Computed values

According to HSE12s, cubic niobium monoxide (NbO) (Pm-3m, No. 221) (-0.5% uniaxial strain along [111]) has a volume of 12.2 Å³/atom. Experiment gives unstrained NbO (Pm-3m) a volume of 12.44 Å³/atom (diffraction).